formula; space group; case; method; remark; result; measured
Ga7Sr2Li; P-4m2, tetragonal; -; r²SCAN; -; total magnetic moment per atom 0.0 Bohr magnetons per atom; -
(310) TlSc3N surface; Pm-3m, cubic; -; r2SCAN+rVV10; -; work function Φ 3.2 eV; -
InScTe3; Cmc21, orthorhombic; -; HSE; -; calculated direct band gap 1.21 eV; -
(10-1) Al3ZnCu6 surface; P21/m, monoclinic; slab: large; BEEF-vdW, on RPBE's structures; -; BEEF-vdW sulfur adsorption energy E_ads -1.47 eV; -
MgAg3In3; R-3; -; r²SCAN; -; enthalpy of formation -0.1 eV per atom; -
AlAgSiTe4; I-4, tetragonal; -; DD-RSH-CAM with spin-orbit coupling; -; calculated DD-RSH-CAM minimum direct gap minus fundamental gap 0.74 eV; -
Mn2Bi3O6Cl; P2/c, monoclinic; -; r2SCAN+U+rVV10; -; "max. atomic moment 4.05 Bohr magnetons; magnetisation μ0M 0.00 T; lowest energy among non-FM spin configurations, referenced to FM -24 meV per magnetic atom"; -
Ga2Zn3Se6; R3, rhombohedral; neutral Se vacancy; r²SCAN; -; vacancy-induced Δμ_tot 0.00 Bohr magnetons; -
caesium hexachlorogermanate; Fm-3m, cubic; -; r²SCAN; -; "shear modulus 7 GPa; modulus of elasticity 17 GPa"; -
Rh10GeAs4; R-3m, rhombohedral; -; r²SCAN; -; total magnetic moment per atom 0.0 Bohr magnetons per atom; -
1T-stannic selenide; P-3m1, trigonal; -; r2SCAN+rVV10; -; bulk elastic modulus 33 GPa; -
(111) TlNi6Y12 surface; Im-3, cubic; -; r²SCAN; -; work function Φ 3.3 eV; -
FePd5; Cmmm; -; r²SCAN; -; "calculated density 11.16 g/cm3; energy above the convex hull of competing phases -4 meV per atom; atomisation energy per atom 4.33 eV per atom; Fermi-level density of states 0.69 per eV per atom"; -
(001) C11b tungsten silicide surface; -; -; GGA-PBEsol; -; surface energy σ 2.8 J m⁻²; -
W2Ta3; I4/mmm, tetragonal; -; r²SCAN; -; "calculated density 17.73 g/cm3; energy above the convex hull of competing phases 5 meV per atom; atomisation energy per atom 8.05 eV per atom; Fermi-level density of states 0.86 per eV per atom"; -
Zn2Mg4Ca; P42/mnm, tetragonal; -; r2SCAN+rVV10; -; "shear modulus 21 GPa; modulus of elasticity 54 GPa"; -
wurtzstannite copper zinc tin sulphide; -; -; r²SCAN; -; volume per atom 20 A^3/atom; Cu2ZnSnS4 (I-4): volume 20.02 Å³/atom (293 K, diffraction)
Ga5Cu3Lu2; P-4m2, tetragonal; -; r²SCAN; -; "calculated density 8.83 g/cm3; energy above the convex hull of competing phases 30 meV per atom; atomisation energy per atom 3.88 eV per atom; Fermi-level density of states 0.31 per eV per atom"; -
(01-12) magnesium orthotellurate surface; R-3, rhombohedral; -; r²SCAN; -; r2SCAN molecular adsorption energy of H2 -0.24 eV; -
InPt7Si2; I4/mmm, tetragonal; -; r²SCAN; -; bulk elastic modulus 223 GPa; -
IrPS; P213, cubic; -; r2SCAN+rVV10; -; total magnetic moment per atom 0.0 Bohr magnetons per atom; -
InBiO4; Cmmm, orthorhombic; -; HSE06+D3; -; calculated E_gap 1.1 eV; -
Al2GaN3; Cmc21, orthorhombic; -; HSE06 with spin-orbit coupling where it matters, at 300 K; -; m*_DOS,e (HSE06) 0.29 m0; -
(0001) Zn16AgY2 surface; R3m, rhombohedral; -; RPBE; on the YZn3 side of (0001), C next to Y, H to Y and Zn; "RPBE energy barrier for dissociative chemisorption of CH4(g) 1.502 eV; DFT-RPBE transition state energy for dissociative chemisorption of CH4 1.50 eV"; -
Fe31Ba; Fm-3m, cubic; -; r²SCAN; -; volume per atom 12 A^3/atom; -
Zr3O3N2; Cmcm, orthorhombic; -; HSE; -; "calculated direct band gap 4.22 eV; calculated band gap including spin-orbit coupling 4.09 eV"; -
SnPbTe2; R-3m, rhombohedral; -; r²SCAN; -; volume per atom 34 A^3/atom; -
CuGa3As2Te2; Fmm2; -; HSE06+D3; -; volume per atom 24 A^3/atom; -
In3SbSe2; I4/mmm, tetragonal; -; r2SCAN+rVV10; -; total magnetic moment per atom 0.0 Bohr magnetons per atom; -
ZnCs2Te2; Ibam, orthorhombic; -; HSE; -; "calculated direct band gap 2.98 eV; calculated band gap including spin-orbit coupling 2.70 eV"; -
ZrMgN2; I41/amd, tetragonal; -; evGW0; -; calculated E_gap 1.7 eV; -
PdSiSe3; C2/m, monoclinic; -; G0W0@r2SCAN (with r2SCAN's spin-orbit coupling added); -; "calculated G0W0+SOC direct band gap 2.24 eV; calculated ΔEg (direct minus fundamental, SOC-corrected G0W0) 0.24 eV"; -